Computed values

Q: What does SCAN give for LaAl (space group Cmcm, no. 63)?
A: The volume is 26 Å3/atom.

Task: estimate the RPBE result for alpha-ThSi2-type LaSi2.
Answer: volume 22 Å3/atom

Q: What does BEEF-vdW give for lacunar spinel GaV4S8 (space group F-43m, no. 216)?
A: The volume is 18 Å3/atom.
As measured, GaV4S8 (F-43m) has a volume of 17.34 Å³/atom (diffraction).

Task: estimate the PBE+D3 result for BaSn2S5 (space group Pccn, no. 56).
Answer: volume 25 Å3/atom
In experiments on it, the volume is 25.21 Å³/atom (293 K, diffraction).

Task: estimate the PET-OMATPES (a learned potential that was trained on r2SCAN), at its own relaxed structure and not DFT's result for Th3N4 (space group R-3m, no. 166).
Answer: volume 17 Å3/atom
When Th3N4 (R-3m) is measured, the volume is 16.96 Å³/atom (diffraction).

Q: What does r2SCANh give for alpha-BeCl2 (space group Ibam)?
A: The volume is 24 Å3/atom.
Experiment gives it a volume of 22.58 Å³/atom (diffraction).

Task: estimate the r2SCAN0 result for L12 YPt3 (space group Pm-3m, no. 221).
Answer: volume 17 Å3/atom
In the lab, YPt3 (Pm-3m) shows a volume of 16.93 Å³/atom (diffraction).

Q: What does r2SCANh give for YCu (space group Pm-3m, no. 221)?
A: The volume is 21 Å3/atom.